Simulation summary

compound; symmetry; system; functional; remark; result; expt.
CrB-type YGe; -; (0 0 1) surface, 11.9 Å slab; PET-MAD-S 1.6 (machine-learned potential); -; E_surf 1.15 J m⁻²; -
Ge₃C; P3m1; (112̄0) surface, 7.1 Å slab; PET-OMAD-S (machine-learned potential); -; E_surf 0.55 J m⁻²; -
cubic BP; -; (1 1 0) surface, 20.8 Å slab; r²SCAN+D3(BJ); -; calculated VBM–CBM gap 0.59 eV; bulk BP (F-43m): band gap 2.1 eV
2H-InAs; -; (101̄0) surface, 15.1 Å slab; DFT-HSE06; -; electron affinity (EA) 4.30 eV; InAs (phase not stated): electron affinity 4.9 eV (vacuum-cleaved surface)
AgCuAl; Imm2; Al_{Cu}⁰, 27-site supercell; DFT-r2SCAN; -; "mean radial displacement of the defect's first coordination shell (positive outward) 0.023 Å; maximum change in position of a host atom 0.241 Å"; -
Sb₄SeS₂Te₃; Cm; -; DFT (LDA); -; calculated VBM–CBM gap 0.00 eV; -
LiB₂C₄; Amm2; (0 1 0) surface, 7.9 Å slab; DFT-PBEsol; -; "mean nearest-neighbour distance 1.554 Å; film thickness (nucleus to nucleus) 6.306 Å; shortest interatomic distance 1.396 Å"; -
MoFeP; Pnma; (1 0 0) surface, 11.7 Å slab; DFT-PBE; doubtful: it includes the strain energy of another functional's geometry; E_surf 3.01 J m⁻²; -